Computed values

Compound  Symmetry  Case  Method  Remark  Result  experimental value
Ca3BN3  P4/mmm  -3.6% biaxial strain in the (001) plane  PBEsol on HSE06 bands + SOC  -  electron mobility (directional average, 300 K) 70.47 cm2/V·s; average electron mobility μe parallel to the strain plane at 300 K 66.19 cm2/V·s; μn (300 K, normal to strain plane) 79.04 cm2/V·s  -
Al2GaN3  Immm  -  PBEsol on HSE06 bands + SOC  -  electron mobility (directional average, 300 K) 497.7 cm2/V·s; directionally averaged hole mobility at 300 K 126.4 cm2/V·s  -
ordered AlP0.5As0.5  #115  +1% isotropic strain within the (001) plane  PBEsol on HSE06 bands + SOC  -  electron mobility (directional average, 300 K) 624.7 cm2/V·s; average electron mobility μe parallel to the strain plane at 300 K 516.7 cm2/V·s; μn (300 K, normal to strain plane) 840.7 cm2/V·s; directionally averaged hole mobility at 300 K 153.0 cm2/V·s  -
zincblende beryllium monosulfide  -  uniaxial [111] strain of +3%  PBEsol on HSE06 bands + SOC  -  electron mobility (directional average, 300 K) 477.0 cm2/V·s; longitudinal electron mobility (parallel to stress, 300 K) 484.2 cm2/V·s; mean transverse electron mobility (⊥ to the loading axis, 300 K) 473.3 cm2/V·s; directionally averaged hole mobility at 300 K 169.7 cm2/V·s; 300 K mobility of holes in the loading direction 70.05 cm2/V·s; 300 K mobility of holes averaged over directions perpendicular to the stress 219.6 cm2/V·s  -
zincblende zinc telluride  -  -  PBEsol on HSE06 bands + SOC  -  electron mobility (directional average, 300 K) 1425 cm2/V·s; longitudinal electron mobility (parallel to stress, 300 K) 1425 cm2/V·s; mean transverse electron mobility (⊥ to the loading axis, 300 K) 1425 cm2/V·s; directionally averaged hole mobility at 300 K 167.2 cm2/V·s; 300 K mobility of holes in the loading direction 167.2 cm2/V·s; 300 K mobility of holes averaged over directions perpendicular to the stress 167.2 cm2/V·s  electron mobility 340 cm²/(V s) (298 K), hole mobility 100 cm²/(V s) (298 K)
GaBNP  #156  -1.5% isotropic strain within the (0001) plane  PBEsol on HSE06 bands + SOC  -  electron mobility (directional average, 300 K) 1074 cm2/V·s; average electron mobility μe parallel to the strain plane at 300 K 897.3 cm2/V·s; μn (300 K, normal to strain plane) 1428 cm2/V·s; directionally averaged hole mobility at 300 K 225.7 cm2/V·s; average hole mobility in the strained plane at 300 K 297.9 cm2/V·s; mobility of holes along the normal to the strained plane at T = 300 K 81.25 cm2/V·s  -
B3 aluminum monophosphide  -  uniaxial [001] strain of +0.8%  PBEsol on HSE06 bands + SOC  -  electron mobility (directional average, 300 K) 546.2 cm2/V·s; longitudinal electron mobility (parallel to stress, 300 K) 676.2 cm2/V·s; mean transverse electron mobility (⊥ to the loading axis, 300 K) 481.2 cm2/V·s; directionally averaged hole mobility at 300 K 110.0 cm2/V·s; 300 K mobility of holes in the loading direction 100.4 cm2/V·s; 300 K mobility of holes averaged over directions perpendicular to the stress 114.8 cm2/V·s  unstrained AlP (zincblende, F-43m): electron mobility 80 cm²/(V s) (300 K, intrinsic)
3C-carborundum  -  -1.2% isotropic strain within the (001) plane  PBEsol on HSE06 bands + SOC  -  electron mobility (directional average, 300 K) 2423 cm2/V·s; average electron mobility μe parallel to the strain plane at 300 K 2072 cm2/V·s; μn (300 K, normal to strain plane) 3125 cm2/V·s; directionally averaged hole mobility at 300 K 254.0 cm2/V·s; average hole mobility in the strained plane at 300 K 266.8 cm2/V·s; mobility of holes along the normal to the strained plane at T = 300 K 228.3 cm2/V·s  unstrained SiC (3C, F-43m): electron mobility 1000 cm²/(V s) (low field); unstrained SiC (β (cubic), F-43m): hole mobility 50 cm²/(V s)
zincblende boron monophosphide  #216  uniaxial [001] strain of +2.4%  PBEsol on HSE06 bands + SOC  -  electron mobility (directional average, 300 K) 1692 cm2/V·s; longitudinal electron mobility (parallel to stress, 300 K) 2374 cm2/V·s; mean transverse electron mobility (⊥ to the loading axis, 300 K) 1351 cm2/V·s; directionally averaged hole mobility at 300 K 2050 cm2/V·s; 300 K mobility of holes in the loading direction 2585 cm2/V·s; 300 K mobility of holes averaged over directions perpendicular to the stress 1782 cm2/V·s  unstrained BP (zincblende, F-43m): electron mobility 120 cm²/(V s), hole mobility 500 cm²/(V s) (300 K, heavy holes)
ZB gallium monoarsenide  -  +4.5% isotropic strain within the (001) plane  PBEsol on HSE06 bands + SOC  -  electron mobility (directional average, 300 K) 13380 cm2/V·s; average electron mobility μe parallel to the strain plane at 300 K 12160 cm2/V·s; μn (300 K, normal to strain plane) 15820 cm2/V·s; directionally averaged hole mobility at 300 K 1699 cm2/V·s; average hole mobility in the strained plane at 300 K 924.1 cm2/V·s; mobility of holes along the normal to the strained plane at T = 300 K 3248 cm2/V·s  unstrained GaAs (F-43m): hole mobility 400 cm²/(V s) (low field); unstrained GaAs (cubic, F-43m): electron mobility 8500 cm²/(V s) (300 K)
antifluorite dipotassium selenide  #225  at p = 2 GPa  PBEsol on HSE06 bands + SOC  -  electron mobility (directional average, 300 K) 68.11 cm2/V·s  -
TiSiC2  R3m  +0.75% biaxial strain in the (0001) plane  PBEsol on HSE06 bands + SOC  doubtful  electron mobility (directional average, 300 K) 66.83 cm2/V·s; average electron mobility μe parallel to the strain plane at 300 K 70.56 cm2/V·s; μn (300 K, normal to strain plane) 59.37 cm2/V·s  -
B2PSb  #160  uniaxial [0001] strain of +1.5%  PBEsol on HSE06 bands + SOC  -  electron mobility (directional average, 300 K) 514.5 cm2/V·s; longitudinal electron mobility (parallel to stress, 300 K) 632.4 cm2/V·s; mean transverse electron mobility (⊥ to the loading axis, 300 K) 455.6 cm2/V·s  -
ordered Ga0.5Al0.5P  #156  uniaxial [0001] strain of +2%  PBEsol on HSE06 bands + SOC  -  electron mobility (directional average, 300 K) 402.8 cm2/V·s; longitudinal electron mobility (parallel to stress, 300 K) 471.3 cm2/V·s; mean transverse electron mobility (⊥ to the loading axis, 300 K) 368.5 cm2/V·s; directionally averaged hole mobility at 300 K 169.8 cm2/V·s; 300 K mobility of holes in the loading direction 108.2 cm2/V·s; 300 K mobility of holes averaged over directions perpendicular to the stress 200.7 cm2/V·s  -
berndtite (stannic sulfide)  #164  -0.75% isotropic strain within the (0001) plane  PBEsol on HSE06 bands + SOC  doubtful: the cell may not be fully relaxed  electron mobility (directional average, 300 K) 70.58 cm2/V·s; average electron mobility μe parallel to the strain plane at 300 K 76.68 cm2/V·s; μn (300 K, normal to strain plane) 58.39 cm2/V·s; directionally averaged hole mobility at 300 K 13.62 cm2/V·s; average hole mobility in the strained plane at 300 K 6.340 cm2/V·s; mobility of holes along the normal to the strained plane at T = 300 K 28.18 cm2/V·s  SnS2 (P-3m1): electron mobility 46 cm²/(V s) (single crystal, 298 K, n-type, vapor transport, annealed 500 C in <1 atm sulfur)
disodium telluride  #225  -  PBEsol on HSE06 bands + SOC  -  electron mobility (directional average, 300 K) 132.2 cm2/V·s  -
ordered Sc0.5Ga0.5N  #166  -1% isotropic strain within the (0001) plane  PBEsol on HSE06 bands + SOC  -  electron mobility (directional average, 300 K) 296.0 cm2/V·s; average electron mobility μe parallel to the strain plane at 300 K 285.9 cm2/V·s; μn (300 K, normal to strain plane) 316.4 cm2/V·s; directionally averaged hole mobility at 300 K 124.7 cm2/V·s; average hole mobility in the strained plane at 300 K 65.09 cm2/V·s; mobility of holes along the normal to the strained plane at T = 300 K 243.8 cm2/V·s  -
ordered Sc0.5In0.5N  #160  +0.8% isotropic strain within the (0001) plane  PBEsol on HSE06 bands + SOC  -  electron mobility (directional average, 300 K) 812.3 cm2/V·s; average electron mobility μe parallel to the strain plane at 300 K 901.2 cm2/V·s; μn (300 K, normal to strain plane) 634.3 cm2/V·s; directionally averaged hole mobility at 300 K 24.76 cm2/V·s; average hole mobility in the strained plane at 300 K 34.75 cm2/V·s; mobility of holes along the normal to the strained plane at T = 300 K 4.799 cm2/V·s  -
rocksalt magnesium monosulfide  #225  -  PBEsol on HSE06 bands + SOC  -  electron mobility (directional average, 300 K) 139.4 cm2/V·s  -
wurtzite AlN  P63mc  +1% biaxial strain in the (0001) plane  PBEsol on HSE06 bands + SOC  -  electron mobility (directional average, 300 K) 757.3 cm2/V·s; average electron mobility μe parallel to the strain plane at 300 K 896.6 cm2/V·s; μn (300 K, normal to strain plane) 478.8 cm2/V·s; directionally averaged hole mobility at 300 K 77.87 cm2/V·s; average hole mobility in the strained plane at 300 K 33.77 cm2/V·s; mobility of holes along the normal to the strained plane at T = 300 K 166.1 cm2/V·s  unstrained AlN (P63mc): electron mobility 426 cm²/(V s); unstrained AlN (wurtzite, P63mc): hole mobility 14 cm²/(V s) (highest value)
zincblende zinc monosulfide  -  -3% isotropic strain within the (001) plane  PBEsol on HSE06 bands + SOC  -  electron mobility (directional average, 300 K) 484.5 cm2/V·s; average electron mobility μe parallel to the strain plane at 300 K 479.6 cm2/V·s; μn (300 K, normal to strain plane) 494.2 cm2/V·s; directionally averaged hole mobility at 300 K 70.72 cm2/V·s; average hole mobility in the strained plane at 300 K 72.52 cm2/V·s; mobility of holes along the normal to the strained plane at T = 300 K 67.12 cm2/V·s  unstrained ZnS (cubic, F-43m): hole mobility 0.001 m²/(V s) (298 K); unstrained ZnS (zincblende, F-43m): electron mobility 0.014 m²/(V s), or 140 cm²/(V s) (293 K)
AlSb  F-43m  at 1 GPa  PBEsol on HSE06 bands + SOC  -  electron mobility (directional average, 300 K) 352.7 cm2/V·s; directionally averaged hole mobility at 300 K 485.3 cm2/V·s  AlSb (F-43m) at ambient pressure: electron mobility 200 cm²/(V s) (295 K, Hall mobility); AlSb (zincblende, F-43m) at ambient pressure: hole mobility 400 cm²/(V s) (300 K)
InAlN2  R-3m  +2.25% shear strain between [1-100] and [0001]  PBEsol on HSE06 bands + SOC  -  electron mobility (directional average, 300 K) 638.7 cm2/V·s; directionally averaged hole mobility at 300 K 82.77 cm2/V·s  -
zincblende aluminium arsenide  -  -  PBEsol on HSE06 bands + SOC  -  electron mobility (directional average, 300 K) 459.9 cm2/V·s; directionally averaged hole mobility at 300 K 188.4 cm2/V·s  electron mobility 280 cm²/(V s) (300 K, Hall mobility, highest experimental value), hole mobility 105 cm²/(V s) (300 K, Hall mobility, relatively pure samples)